According to DFT-r2SCAN, a (0001) slab of calcium bismuth telluride (Ca3Bi2Te6) [R-3m, rhombohedral] has a surface energy γ of 0.04 J m⁻².
At the Boltzmann equation in PBEsol, with Ag's mass set to 6.9 level, AgAlTe2 [I-42d] (temperature: 300, grain: 20, mass of: Ag, mass: 6.9) shows a mean lattice thermal conductivity at 300 K by the Boltzmann equation in PBEsol, with one element's mass changed of 5.01 W/(m K), a lattice thermal conductivity in its best direction at 300 K by the Boltzmann equation in PBEsol, with one element's mass changed of 5.27 W/(m K), a lattice thermal conductivity in its worst direction at 300 K by the Boltzmann equation in PBEsol, with one element's mass changed of 4.48 W/(m K), a ratio of the best direction's lattice thermal conductivity to the worst's at 300 K by the Boltzmann equation in PBEsol, with one element's mass changed of 1.18, a mean lattice thermal conductivity with one isotope of each element at 300 K by the Boltzmann equation in PBEsol, with one element's mass changed of 5.11 W/(m K) and a mean width of the phonons, as a share of their frequency, at 300 K by the Boltzmann equation in PBEsol, with one element's mass changed of 2.05 %.
At the DFT-r2SCAN level, the (11-20) surface of ZnInGaO4 [R3m] shows a surface energy γ of 1.25 J m⁻².
At the DFT-r2SCAN level, hafnium niobium carbide (HfNbC2) [R-3m, rhombohedral] shows a current spin polarisation (positive for majority spin) of 0.00 %, a lowest Drude plasma frequency in any crystal direction of 5.75 eV, a free-carrier plasma frequency along the direction where it is highest of 6.02 eV, a ρ × λ of 10.6 10⁻¹⁶ Ω m², a ρ × λ (best axis) of 9.8 10⁻¹⁶ Ω m² and a ρ × λ (worst-case axis) of 11.0 10⁻¹⁶ Ω m².
According to rev-vdW-DF2, SbTeI [C2/m, monoclinic] has a formation energy from the elements of -0.23 eV atom⁻¹. Experimentally, it has a formation enthalpy of -55.9 kJ/mol, or -0.193 eV per atom (at 298 K, by electromotive force measurements).
At the DFT-r2SCAN level, stannite Cu2ZnGeS4 [I-42m, tetragonal] shows a max. principal κ_L (300 K, BTE, r2SCAN) of 9.61 W/mK.
At the r2SCAN+rVV10 level, rock-salt SnTe [Fm-3m, cubic] shows a magnetic moment per atom of 0.00 μ_B/atom.
At the isotropic Eliashberg theory in r2SCAN level, Sr2CaSn2N2 [P21/m] shows a superconducting transition temperature from isotropic Eliashberg theory of 0.0 K.